Computed values

* Ba8NBi4F in C2/m: AM05 energy of formation -1.35 eV/atom
* tantalum vanadium silicide (TaVSi2) in R-3m: MACE-MPA-0 (machine-learned potential) energy of formation -0.07 eV/atom
* chalcopyrite CuAlS2 in I-42d: PBEsol mean electron mass 0.20 m_e; vs lab value: electron mass 0.12 m_e (single crystal, exciton reflectivity analysis)
* Ni4CuSn5 in P4/m: LDA energy of formation 0.04 eV/atom
* TiSi4C5 in R3m: PET-MAD-S 1.6 (machine-learned potential) (remark: without LO-TO splitting) top optical phonon 891 cm-1
* intermetallic FePtPdNi in Pmmm, +1% axial strain in the [010] direction: LDA density of states within about 0.2 eV of the Fermi level 0.931 states/eV per atom, mean Fermi velocity 2.984 10⁵ m/s, spin polarisation near the Fermi level -54.68 %, largest spin moment on one atom 3.125 μB
* coloradoite (HgTe), +0.8% axial strain in the [110] direction: Stillinger-Weber (force field) (remark: without LO-TO splitting) top optical phonon 171 cm-1; vs lab value: HgTe (zinc blende, F-43m): highest zone-centre phonon 116 cm⁻¹ (film, 1.5 K, resonant Raman scattering)
* AlY3Si6N8O6 in Cm: PBE (remark: doubtful: it includes the strain energy of another functional's geometry) energy of formation -1.98 eV/atom
* strontium zinc manganese fluoride (Sr2Zn2MnF12) in P-1: PBE+U volume 14.1 Å³/atom
* lanthanum rhenium oxide (La3ReO8) in Cmcm, +1% axial strain in the [100] direction: HSE06@PBE calculated band gap 3.42 eV
* intermetallic Ca2Bi in I4/mmm: PBEsol density 4.984 g/cm³, mean distance to the nearest neighbour 3.230 Å, lattice constant a 4.785 Å, lattice constant c 16.83 Å, mean distance from the Ca site to its first shell of neighbours 3.366 Å; vs lab value: a = 4.72, c = 16.54 Å (diffraction)
* příbramite (CuSbSe2), (001)-plane biaxial strain: +3%, cell clamped out of plane: r2SCAN mean electron mass 0.34 m_e
* sodium niobium oxide (NaNbO3) in R3m: GW (G0W0@PBE) calculated band gap 3.98 eV; vs lab value: NaNbO3 (Pbcm): band gap 3.78 eV (295 K, spectroscopic ellipsometry)
* WMoSe2Te2 in P-6m2: optB88-vdW volume 24.3 Å³/atom
* sodium bismuth hafnium oxide (NaBiHf2O6) in P4/mmm: HSE06 calculated band gap 3.37 eV
* Zr2SSeTe2 in P3m1, +2% axial strain in the [1-100] direction: PBE+D3(BJ) energy relative to the unstrained cell 2.522 meV/atom, uniaxial stress, positive in tension 1.572 GPa
* ordered ZrS1.75Se0.25 in P3m1: PBE+D3(BJ) calculated smallest direct gap 0.994 eV
* PtMn in P4/mmm, -1% biaxial strain in the (110) plane: PBEsol (remark: not the ground state) strain normal to the (110) plane 1.093 %
* ordered Zr0.5Hf0.5O2 in P21: PW91 (remark: doubtful: it includes the strain energy of another functional's geometry) energy of formation -3.60 eV/atom
* Ga2Au2SSe3 in P3m1: optB88-vdW density of states within about 0.2 eV of the Fermi level 0.573 states/eV per atom
* alpha-Ti in P63/mmc: rSCAN volume 17.2 Å³/atom; vs lab value: volume 17.66 Å³/atom (diffraction)
* intermetallic Fe5Ni in P-6m2, in the Ru5Ni lattice: r2SCAN net moment 2.56 μB/atom
* Ga2PN in P-4m2: PBE+D4 calculated band gap 0.00 eV
* Si2CN4 in Aea2, (001)-plane biaxial strain: +2%, cell clamped out of plane: PBE mean distance to the nearest neighbour 1.517 Å, shortest distance from Si to its first shell of neighbours 1.727 Å, longest distance from Si to its first shell of neighbours 1.769 Å
* ordered Ta1.5Nb0.5O5 in Pm, -1.6% (001) biaxial strain: LDA mean electron mass 0.43 m_e
* LiAgO in P-42m: PBE lowest optical phonon at the zone centre (negative if imaginary) 45.87 cm⁻¹
* strontium vanadium tin sulfide (Sr2VSnS6) in P-3m1, P = 4.5 GPa: PBEsol change in volume -8.378 %
* VLaO2S in P4/mmm, P = 4 GPa: PBEsol (remark: doubtful) net moment 0.08 μB/atom
* SnWS2Se2 in P-6m2: SCAN (remark: doubtful: it includes the strain energy of another functional's geometry) energy of formation -0.22 eV/atom
* hafnium tin oxide (HfSnO4) in R-3m: r2SCAN density 9.268 g/cm³, mean distance to the nearest neighbour 2.174 Å, lattice constant a 3.527 Å, lattice constant c 18.02 Å, mean distance from the Sn site to its 8 nearest neighbours 2.195 Å
* L10 AuCu in P4/mmm: SCAN density of states within about 0.2 eV of the Fermi level 0.293 states/eV per atom, mean Fermi velocity 11.08 10⁵ m/s
* BiPb2SbS6 in C2/m: r2SCAN+rVV10 (remark: doubtful: it includes the strain energy of another functional's geometry) energy of formation -0.37 eV/atom